Computed values

With PBE+D3(BJ), we obtain for a sheet of rhombohedral SbI3 in R-3 (1 layer) an electron affinity of 3.89 eV. Calculations on a thin (001)-oriented layer of silica (ca. 9 Å thick, outermost oxygen exchanged for selenium) with HSEsol yield an electron affinity of 3.74 eV. Calculations on ordered In₀.₅Ga₀.₂₅Al₀.₂₅As(010) in Cm (8.3 Å slab) with r2SCAN meta-GGA yield an electron affinity of 3.92 eV. With DFT (PBEsol), we obtain for ordered InAs₀.₅Sb₀.₅(112̄0) in P3m1 (8.9 Å slab) an electron affinity of 3.94 eV. Calculations on yttrium niobate(001) in P2/c (8.0 Å slab) with DFT (PBE) yield an electron affinity of 3.66 eV. Calculations on chalcopyrite NaPN₂(110) (7.0 Å slab) with DFT (PBEsol) yield an electron affinity of 2.31 eV. Calculations on a sheet of SnSSe in Cm (2 layers) with r2SCAN+rVV10 (remark: doubtful) yield an electron affinity of 5.19 eV. Calculations on a sheet of ZrNCl in R-3m (1 layer) with r2SCAN meta-GGA yield an electron affinity of 4.75 eV. Calculations on InGaNAs(112̄0) in P3m1 (3.7 Å slab) with DFT-LDA yield an electron affinity of 3.86 eV. With DFT (PBEsol), we obtain for ordered Cd₀.₂₅Zn₀.₇₅O(010) in Cm (5.0 Å slab) an electron affinity of 4.64 eV. Calculations on zinc-blende gallium phosphide(110) in F4̄3m (15.6 Å slab) with DFT (PBEsol) yield an electron affinity of 4.08 eV. In experiments on it, the electron affinity is 3.74 eV ((110) face, photoemission ionisation energy less the band gap). Calculations on ordered Sb₂Se₀.₅Te₂.₅(010) in C2/m (6.3 Å slab) with HSE06 hybrid DFT (remark: doubtful: the step to a band edge, which was taken from another method's bands, may not hold here) yield an electron affinity of 4.82 eV. Calculations on the (010) surface of Ga3AlAs3Sb in Cm (10.2 Å film) with HSE06@PBE yield an electron affinity of 4.04 eV. Calculations on Cd₂PCl(112̄0) in R3m (8.6 Å slab) with r2SCAN meta-GGA yield an electron affinity of 4.20 eV. Calculations on the (11-20) surface of Cs2O in R-3m (10.7 Å film) with DFT-LDA yield an electron affinity of 0.92 eV. Measurements on Cs2O (R-3m) find an electron affinity of 0.6 eV (approximate). With DFT (PBE), we obtain for scandium aluminate perovskite(001) in Pnma (7.5 Å slab) an electron affinity of 2.84 eV. With HSE03, we obtain for the (100) surface of In5P2Sb3 in Imm2 (8.9 Å film) an electron affinity of 3.68 eV. Calculations on hexagonal gallium nitride(101̄0) (5.5 Å slab) with DFT-LDA yield an electron affinity of 4.17 eV. Experiment gives it an electron affinity of 4.06 eV ((10-10) face, scanning tunnelling spectroscopy in vacuum). With WC, we obtain for an isolated sheet of Al₆Te₃Se₂S (remark: doubtful) an electron affinity of 3.77 eV. Calculations on α-cesium hydrogen difluoride(100) in I4/mcm (6.1 Å slab) with DFT-LDA yield an electron affinity of 0.93 eV. With HSE06@PBE, we obtain for BiSbSe₃(100) in Pnma (5.8 Å slab) an electron affinity of 4.28 eV. Calculations on an isolated sheet of bismuth telluride in R3̄m (2-layer slab) with r2SCAN meta-GGA yield an electron affinity of 4.30 eV. In the lab, Bi2Te3 (R-3m) shows an electron affinity of 5.2 eV. With HSE06@PBE, we obtain for the (010) surface plane of sinoite (disilicon dinitride oxide) (5.5 Å slab) an electron affinity of 3.28 eV. With PBE0@PBE, we obtain for matlockite-type SrFBr(100) in P4/nmm (6.3 Å slab) an electron affinity of 1.16 eV. With DFT (PBEsol), we obtain for a thin (001)-oriented layer of cadmium oxide (ca. 7 Å thick, outermost cadmium exchanged for magnesium) an electron affinity of 3.54 eV. Calculations on CaC2-type barium peroxide(001) (13.5 Å slab) with HSE06@PBE yield an electron affinity of 1.67 eV. Calculations on LiBaBi(112̄0) in P6̄m2 (9.7 Å slab) with DFT (PBEsol) yield an electron affinity of 2.64 eV. With DFT-LDA, we obtain for PbSnSeTe(112̄0) in R3m (4.5 Å slab) an electron affinity of 3.73 eV. With PBE+D3(BJ), we obtain for cubic indium nitride(110) (10.6 Å slab) an electron affinity of 4.75 eV. In experiments on InN (P63mc), the electron affinity is 5.8 eV (approximate). Calculations on an isolated sheet of ordered Hf₀.₅Zr₀.₅PI with DFT (PBEsol) yield an electron affinity of 4.41 eV. Calculations on ordered AlP₀.₅As₀.₅(112̄0) in P3m1 (5.9 Å slab) with HSE06@PBE yield an electron affinity of 4.20 eV. Calculations on an isolated sheet of ordered GeS₀.₅Se₀.₅ in P2₁/m (2-layer slab) with revPBE yield an electron affinity of 3.37 eV.